Computed values

Crystal & Space group & System & Theory & Remark & Result & lab value \\
\hline
CaPS3 & #148 & - & rVV10 & without LO-TO splitting & highest-frequency Γ mode without LO–TO splitting 534 cm^-1 & - \\
CoPt2Ni(110) surface & #25 & 8.6 Å film & rev-vdW-DF2 & - & electronic density of states near the Fermi level (within about 0.2 eV) 1.290 states/eV per atom; degree of spin polarisation around E_F -59.77 %; largest single-site spin moment (m_max) 1.955 Bohr magnetons & - \\
Au3InGaSb(100) surface & #11 & 7.7 Å film & HSE06 hybrid DFT & - & calculated band-gap energy 0.00 eV & - \\
Ti4IrCu & #123 & - & MGGAC & - & electronic density of states near the Fermi level (within about 0.2 eV) 0.483 states/eV per atom & - \\
Sc2PAs & #166 & neutral vacant P site (Va_P), 28-atom cell, from the pure elements & PET-OMAD-S (machine-learned potential) & - & formation energy E_f 3.34 eV & - \\
Zn3S2Te(11-20) surface & #156 & 7.9 Å film & HSE06 hybrid DFT & - & ionization potential 6.04 eV & - \\
Al4PAsSb2(010) surface & #8 & 10.4 Å film & DFT (PBEsol) & - & γ_surf 0.68 J/m2 & - \\
Y2PdGa2 & C2/m & (010) surface, 8.6 Å film & r2SCAN+SOC & doubtful: it includes the strain energy of another functional's geometry & γ_surf 1.44 J/m2 & - \\
Hf2CSb(11-20) surface & #194 & 6.8 Å film & DFT (PBEsol) & - & γ_surf 2.00 J/m2 & - \\
Cd2ZnS2Te(11-20) surface & #156 & 6.2 Å film & r2SCAN meta-GGA & - & ionization potential 5.77 eV & - \\
InGaS3 & #169 & vanadium on the Ga site, 1 in 6 & DD-RSH-CAM & - & calculated largest energy gap near the Fermi level 3.529 eV; calculated occupied-unoccupied gap 3.529 eV; total magnetic moment per cell 2 Bohr magnetons; largest single-site spin moment (m_max) 1.823 Bohr magnetons & undoped InGaS3 (P61): band gap 2.73 eV (imaging spectroscopic ellipsometry) \\
Ru3RhAl4 & P4/mmm & - & DFT (PBEsol) & - & mean atomic volume 13.2 A^3/atom & - \\